First-principles data

r²SCAN+rVV10 gives Cs2Rb3Na2Ag8V5O20 (C2) a cell volume per atom of 15.8 A^3/atom.

r²SCAN gives cubic Ta$_3$Re (#225) a formation energy from the elements of -0.25 eV atom⁻¹.

r²SCAN gives the monoclinic Hf$_2$V$_2$Si$_3$ (1 0 1) surface (#14) a surface formation energy of 2.37 J/m2.

r²SCAN+U+rVV10 gives Fe(HSO4)(SO4) (P1) a formation energy from the elements of -1.49 eV atom⁻¹.

r²SCAN+rVV10 gives trigonal CsY$_3$HfZr$_4$N$_9$ (#156) a formation energy from the elements of -1.87 eV atom⁻¹.

r²SCAN gives the (100) surface of Li2Pt2Ga3Si (P-4m2) a surface formation energy of 0.73 J/m2.

r²SCAN gives orthorhombic Dy(CN$_2$)F (#63) a formation energy from the elements of -1.89 eV atom⁻¹.

r²SCAN+rVV10 predicts that the (103) surface of Cs3Ag2H4Br4F5 (P-42m) has a surface formation energy of 0.26 J/m2.

r²SCAN gives monoclinic ZrAs$_2$O$_7$ (#14) a total magnetic moment per atom of 0.00 μB/atom.

r²SCAN gives monoclinic Sc$_6$(CN$_2$)$_3$N$_4$ (#12) a bulk elastic modulus of 142 GPa.

r²SCAN gives rhombohedral La$_2$Th$_3$Ge$_5$ (#166) a formation energy from the elements of -0.85 eV atom⁻¹.

r²SCAN+rVV10 predicts that orthorhombic In (#63) has a ρ of 7.21 g/cm3, a formation energy with respect to competing phases of 16 meV per atom, a cohesive energy of the solid of 2.64 eV atom⁻¹ and an electronic density of states at the Fermi level N(E$_F$) of 0.41 per eV per atom. Measurements on In (distorted ccp, I4/mmm) find a density of 7.31 g/cm³. Measurements on In (tetragonal, I4/mmm) find a cohesive energy of 2.49 eV per atom.

r²SCAN gives orthorhombic Zr$_2$Ge$_3$ (#59) a rigidity modulus of 74 GPa and a tensile modulus of 185 GPa.

r²SCAN+U, scaled to measurement predicts that CaSn(BO3)2 (R-3) has a r2SCAN+U-derived photon energy of Mn(II) emission of 2.30 eV.

r²SCAN+rVV10 predicts that trigonal Li$_2$NiTeO$_6$ (#163) has a formation energy from the elements of -1.56 eV atom⁻¹.

HSE06 predicts that hexagonal VMnP (#189) has a calculated bandgap of 0.00 eV.

r²SCAN+U gives the (010) surface of NdCuO3 (Pnma) (remark: 4f levels left out) an IP of 5.64 eV.

r²SCAN gives rhombohedral Zr$_2$Al$_4$C$_5$ (#166) a cell volume per atom of 12.0 A^3/atom. Experimentally, Zr2Al4C5 (R3m) has a volume of 11.86 Å³/atom (diffraction).

r²SCAN predicts that the orthorhombic BaCa$_2$Ru$_2$O$_7$ (1 0 0) surface (#36) has a surface formation energy of 0.94 J/m2.

HSE06 gives monoclinic K$_2$SbAs (#14) a calculated direct band gap of 1.32 eV and a calculated band gap including spin-orbit coupling of 1.27 eV.

r²SCAN predicts that orthorhombic CoIrGe (#62) (remark: the magnetic order is undecided) has a total magnetic moment per atom of 0.51 μB/atom.

HSE06 predicts that trigonal SrTa$_2$O$_6$ (#162) has a calculated direct band gap of 6.06 eV. Experiment gives SrTa2O6 (orthorhombic, Pnma) a band gap of 4.4 eV.

r²SCAN predicts that tetragonal PbMg$_{31}$Zn$_8$O$_{40}$ (#87) has a ρ of 4.58 g/cm3, a formation energy with respect to competing phases of 65 meV per atom and a cohesive energy of the solid of 4.86 eV atom⁻¹.

r²SCAN gives cubic Mg$_3$In$_2$Si$_3$O$_{12}$ (#230) a calculated bandgap of 4.32 eV.

r²SCAN+rVV10 predicts that monoclinic RbGaS$_2$ (#15) has a rigidity modulus of 18 GPa and a tensile modulus of 45 GPa.

r²SCAN predicts that the (201) surface of Ta3Ru8Al5 (P4/mmm) has a surface formation energy of 3.01 J/m2.

HSE06 gives triclinic CuAu$_7$(SeO$_3$)$_8$ (#2) a calculated bandgap of 1.75 eV.

r²SCAN gives the rhombohedral TiNbN$_2$ (10$\bar{1}$4) surface (#166) a workfunction of 2.87 eV.

r²SCANh predicts that calcite-type AlBO3 (R-3c) has a calculated bandgap of 7.87 eV.

r²SCAN predicts that hexagonal Ga$_2$Nb$_5$N$_4$ (#187) has a total magnetic moment per atom of 0.00 μB/atom.

r²SCAN gives Gd15Ti9O40 (Pm) (remark: the magnetic order is undecided) a largest atom-resolved magnetic moment of 6.87 μ_B, a magnetization of 0.08 T and an energy of the lowest non-ferromagnetic order relative to the ferromagnetic state of -3 meV per magnetic atom.

r²SCAN+rVV10 predicts that GaAlS3 (R3m) has an interlayer slip barrier per unit area of 1.99 meV Å⁻².